DFT results

compound  space group  system  method  remark  calculated band gap [eV]  measured
tetragonal AlNO<sub>4</sub>  I-4  -  GW (G₀W₀@PBE)  -  8.9  -
trigonal ordered W<sub>0.5</sub>Mo<sub>0.5</sub>SeTe  P3m1  [1-100] axis strained uniaxially by -0.8%  GW (G₀W₀@PBE)  doubtful  0.8  -
Sc2InGaN4  P21/m  -2.4% biaxial strain in the (001) plane, other dimensions held  PBE0  -  3.3  -
monoclinic ordered NbAs<sub>0.25</sub>P<sub>0.75</sub>  C2  [010] axis strained uniaxially by +3%  PBEsol  -  0.0  -
Pb2HfTiO6  P4/mmm  -  GW (G₀W₀@PBEsol)  -  2.8  -
CrTiVN3  P-3m1  -  WC  -  0.0  -
orthorhombic ordered In<sub>0.5</sub>Al<sub>0.5</sub>P<sub>0.5</sub>As<sub>0.5</sub>  Pmm2  0.5 GPa  mBJ  -  1.7  -
CuGaSe2  P63/mmc  -1.5% biaxial strain in the (0001) plane  PBE  -  0.0  unstrained CuGaSe2 (chalcopyrite, I-42d): band gap 1.7 eV (298 K)
trigonal Sc<sub>2</sub>GeSb<sub>2</sub>Se<sub>7</sub>  P-3m1  -  LDA  -  0.4  -
rhombohedral Ni<sub>2</sub>PBr  R3m  -  PBE  -  0.0  -
alpha-trisilicon tetranitride  P31c  strained +1.5% in shear between [1-100] and [0001]  PBE  -  4.6  unstrained Si3N4 (P31c): optical gap 5.6 eV (powder, diffuse reflectance edge)
monoclinic In<sub>2</sub>GaAl<sub>3</sub>N<sub>6</sub>  Cm  strained +3% in shear between [100] and [010]  PBEsol  -  1.6  -